DFT results

LDA gives Ga4NP2As in Pmm2 a V/N of 17.8 Å3/atom.

PBEsol gives cadmium silicon phosphide (CdSiP2) in I-42d (at a pressure of 2 GPa) a V/N of 20.5 Å3/atom.

In experiments on unstrained ZrN (Fm-3m), the volume is 11.99 Å³/atom (diffraction). AM05 predicts that rock-salt zirconium nitride (-1.6% (111) biaxial strain) has a V/N of 11.6 Å3/atom.

vdW-DF-C09 gives GaRh2Mg in Fm-3m a V/N of 14.0 Å3/atom.

r2SCAN+D3(BJ) predicts that NBrCl in P-1 has a V/N of 27.2 Å3/atom.

BEEF-vdW predicts that CuAg2C3N3S3 in Cm has a V/N of 22.0 Å3/atom.

SCAN+rVV10 gives Ir2Si in Fm-3m a V/N of 14.2 Å3/atom.

PBEsol gives CdAuAgGeTe4 in I-4 a V/N of 31.1 Å3/atom.